Within r2SCAN, BNbO4 (F-43m) is found to have a volume of 18.3 Å³ per atom. Measurements on BNbO4 (I41/amd) find a volume of 8.81 Å³/atom (diffraction). Within r2SCAN, Pt₂CuIn (#139) is found to have a resistivity from phonons at 300 K (in the basal plane) of 4.472 μΩ cm, a resistivity from phonons at 300 K (along c) of 2.666 μΩ cm, an electron-phonon coupling constant λ of 0.154 and an electrons' mean free path at 300 K of 30.49 nm. In₃Al₂P₃As₂ (#44) (+2% biaxial strain in the (001) plane, other dimensions held) was studied in r2SCANh, where its calculated smallest direct gap equals 1.567 eV. Sn₃Si₂Ge (#44) was studied in PBE0-1/3 (remark: without LO-TO splitting), where its highest zone-center phonon frequency equals 402 cm⁻¹. SbAsBi₆ (#160) was studied in r2SCAN (remark: without LO-TO splitting), where its highest zone-center phonon frequency equals 162 cm⁻¹. Within GAM, LiIrSe₂ (#164) is found to have a mean electron effective mass of 0.32 electron masses. W₂SO₅ (#99) (+1.5% biaxial strain in the (110) plane) was studied in r2SCAN (remark: without LO-TO splitting), where its highest zone-center phonon frequency equals 1044 cm⁻¹. Within PBEsol, B₂NP (#122) (-2% uniaxial strain along [100]) is found to have a volume of 8.4 Å³ per atom. Within GW (G0W0 from PBEsol), FeIn (#221) is found to have a density of states within about 0.2 eV of the Fermi level of 1.282 states/eV per atom and a spin polarisation near the Fermi level of -75.68 %. BaTiAs₂S₈ (#147) was studied in optB88-vdW, where its mean electron effective mass equals 1.36 electron masses. Cs₂KNaOI₂ (#71) (-1.2% biaxial strain in the (001) plane) was studied in PBEsol, where its energy relative to the unstrained cell equals 1.470 meV/atom and its mean in-plane stress, positive in tension equals -0.554 GPa. Within rev-vdW-DF2, WPt₂ (#139) (remark: without LO-TO splitting) is found to have a highest zone-center phonon frequency of 178 cm⁻¹.